Task: estimate the PBE result for TaIr3O8 (Cmmm) (-2.25% uniaxial strain along [001], other dimensions held) (remark: doubtful: the average over energy may be far from the value at the Fermi level itself, and can even change the other way).
Answer: near-Fermi-level density of states (DOS, window half-width ≈ 0.4 eV) 0.341 states/eV per atom

Q: What does PBEsol give for O8Ti3W (Cm) (-0.8% biaxial strain in the (001) plane)?
A: The near-Fermi-level density of states (DOS, window half-width ≈ 0.4 eV) is 0.222 states/eV per atom, the strain-induced change in total energy is 1.650 meV/atom and the mean in-plane stress σ_∥ (positive = tensile) is -2.795 GPa.

Task: estimate the PBE+D3 result for B3Ga3N5Sb (P3m1).
Answer: near-Fermi-level density of states (DOS, window half-width ≈ 0.4 eV) 0.092 states/eV per atom

Task: estimate the PBEsol result for Co7Ge6Ta4 (Im-3m).
Answer: near-Fermi-level density of states (DOS, window half-width ≈ 0.4 eV) 0.790 states/eV per atom, spin polarization near the Fermi level 18.73 % and maximum spin magnetic moment on a single atom 0.588 Bohr magnetons

Q: What does PBEsol give for O8SiWZr2 (R3m) (+1.5% uniaxial strain along [0001]) (remark: doubtful: the average over energy may be far from the value at the Fermi level itself, and can even change the other way)?
A: The near-Fermi-level density of states (DOS, window half-width ≈ 0.4 eV) is 0.344 states/eV per atom.

Task: estimate the r2SCAN result for VSe2 (P-3m1).
Answer: near-Fermi-level density of states (DOS, window half-width ≈ 0.4 eV) 0.499 states/eV per atom and maximum spin magnetic moment on a single atom 1.116 Bohr magnetons

Task: estimate the r²SCAN+rVV10 result for Fe2GeO4 (Fd-3m) (spins ferromagnetic).
Answer: near-Fermi-level density of states (DOS, window half-width ≈ 0.4 eV) 0.386 states/eV per atom, spin polarization near the Fermi level -98.55 % and maximum spin magnetic moment on a single atom 3.633 Bohr magnetons
In experiments on Fe2GeO4 (Fd-3m), the ordered moment is 3 μB (for Fe, give or take 0.1, in a non-coplanar order with six propagation vectors, by neutron diffraction, on a single crystal).

Q: What does PBE give for RuV2NbO8 (Cm)?
A: The near-Fermi-level density of states (DOS, window half-width ≈ 0.4 eV) is 0.331 states/eV per atom, the spin polarization near the Fermi level is 50.89 % and the maximum spin magnetic moment on a single atom is 0.801 Bohr magnetons.

Task: estimate the RPBE result for C14 Be2Cr (-2.4% biaxial strain in the (10-10) plane) (remark: doubtful).
Answer: near-Fermi-level density of states (DOS, window half-width ≈ 0.4 eV) 0.369 states/eV per atom

Q: What does r2SCAN give for MoO6Re (Cmmm) (+1.5% biaxial strain in the (100) plane, other dimensions held) (remark: doubtful)?
A: The near-Fermi-level density of states (DOS, window half-width ≈ 0.4 eV) is 0.219 states/eV per atom.

Task: estimate the rSCAN result for HfSi8V3 (Amm2) (+0.75% uniaxial strain along [001]).
Answer: near-Fermi-level density of states (DOS, window half-width ≈ 0.4 eV) 0.469 states/eV per atom

Q: What does PBEsol give for W3Mo5N8 (Cm) (+2% biaxial strain in the (001) plane, other dimensions held)?
A: The near-Fermi-level density of states (DOS, window half-width ≈ 0.4 eV) is 0.391 states/eV per atom, the strain-induced change in total energy is 17.42 meV/atom and the mean in-plane stress σ_∥ (positive = tensile) is 13.60 GPa.

Task: estimate the PBE result for Au10SnBi (C2) (+0.8% uniaxial strain along [100]).
Answer: near-Fermi-level density of states (DOS, window half-width ≈ 0.4 eV) 0.315 states/eV per atom, strain-induced change in total energy 0.202 meV/atom and stress along the uniaxial loading direction (positive for tension) 0.463 GPa

Q: What does PBE+D3(BJ) give for SbVS4 (P-6m2) (spins alternating (10-10) planes) (remark: doubtful)?
A: The near-Fermi-level density of states (DOS, window half-width ≈ 0.4 eV) is 0.605 states/eV per atom.

Q: What does PBE give for Co3Ir2Si10 (C2/m)?
A: The near-Fermi-level density of states (DOS, window half-width ≈ 0.4 eV) is 0.339 states/eV per atom.

Task: estimate the LAK result for CrN2Ta (P-6).
Answer: near-Fermi-level density of states (DOS, window half-width ≈ 0.4 eV) 0.364 states/eV per atom, spin polarization near the Fermi level 41.18 % and maximum spin magnetic moment on a single atom 1.961 Bohr magnetons

Task: estimate the PBE result for FeNi9Pt2 (P4/mmm) (+2% uniaxial strain along [001], other dimensions held).
Answer: near-Fermi-level density of states (DOS, window half-width ≈ 0.4 eV) 1.297 states/eV per atom, spin polarization near the Fermi level -56.19 %, maximum spin magnetic moment on a single atom 2.932 Bohr magnetons, strain-induced change in total energy 3.540 meV/atom and stress along the uniaxial loading direction (positive for tension) 5.141 GPa

Task: estimate the revTPSS result for ReS8Sn2W (P3m1).
Answer: near-Fermi-level density of states (DOS, window half-width ≈ 0.4 eV) 0.201 states/eV per atom

Q: What does PBE give for CGe2Sn9 (P3m1)?
A: The near-Fermi-level density of states (DOS, window half-width ≈ 0.4 eV) is 0.271 states/eV per atom.

Q: What does rev-vdW-DF2 give for ordered ZrS1.5Te0.5 (Pmn2_1)?
A: The near-Fermi-level density of states (DOS, window half-width ≈ 0.4 eV) is 0.372 states/eV per atom.

Task: estimate the PW91 result for B3Ga2P6Sc (P3m1) (remark: doubtful).
Answer: near-Fermi-level density of states (DOS, window half-width ≈ 0.4 eV) 0.197 states/eV per atom

Task: estimate the PBE+D3 result for MgCdCu2O4 (Pm) (Pm order with 46% unlike pairs).
Answer: near-Fermi-level density of states (DOS, window half-width ≈ 0.4 eV) 0.542 states/eV per atom, spin polarization near the Fermi level -26.91 % and maximum spin magnetic moment on a single atom 0.403 Bohr magnetons

Q: What does r²SCAN+rVV10 give for MoRu11 (R32)?
A: The near-Fermi-level density of states (DOS, window half-width ≈ 0.4 eV) is 0.859 states/eV per atom.

Task: estimate the LDA result for Ge3Si5Sn4 (Cm) (-1% biaxial strain in the (010) plane).
Answer: near-Fermi-level density of states (DOS, window half-width ≈ 0.4 eV) 0.064 states/eV per atom, strain-induced change in total energy 2.385 meV/atom and mean in-plane stress σ_∥ (positive = tensile) -1.340 GPa

Task: estimate the PBEsol result for Co6Ge3NbSi3 (P6mm) (+3% shear strain between [0001] and [1-100]).
Answer: near-Fermi-level density of states (DOS, window half-width ≈ 0.4 eV) 0.680 states/eV per atom, strain-induced change in total energy 3.769 meV/atom and shearing stress 3.331 GPa

Q: What does optB88-vdW give for ordered Hf0.5Ti0.5MoSi4 (Pm)?
A: The near-Fermi-level density of states (DOS, window half-width ≈ 0.4 eV) is 0.403 states/eV per atom.

Task: estimate the PBEsol result for Al4C5HfZr (R3m).
Answer: near-Fermi-level density of states (DOS, window half-width ≈ 0.4 eV) 0.168 states/eV per atom

Q: What does PBE+D3(BJ) give for Nb3S7SeW (P3m1) (at 1.5 GPa) (remark: doubtful)?
A: The near-Fermi-level density of states (DOS, window half-width ≈ 0.4 eV) is 0.532 states/eV per atom.

Q: What does PBEsol give for CrF12HfZr2 (R-3m) (+2.4% biaxial strain in the (0001) plane) (remark: doubtful)?
A: The near-Fermi-level density of states (DOS, window half-width ≈ 0.4 eV) is 0.585 states/eV per atom and the spin polarization near the Fermi level is 29.82 %.

Q: What does GFN1-xTB (tight binding) give for Mo6PbS4Se4 (P-1) (+1% biaxial strain in the (001) plane) (remark: doubtful: the average over energy may be far from the value at the Fermi level itself, and can even change the other way)?
A: The near-Fermi-level density of states (DOS, window half-width ≈ 0.4 eV) is 0.629 states/eV per atom.

Q: What does PBE give for GeNiW (Amm2) (on the lattice of WGeSi)?
A: The near-Fermi-level density of states (DOS, window half-width ≈ 0.4 eV) is 0.963 states/eV per atom.

Q: What does PBEsol give for C2Hf3N3SiZr3 (Cm)?
A: The near-Fermi-level density of states (DOS, window half-width ≈ 0.4 eV) is 0.280 states/eV per atom.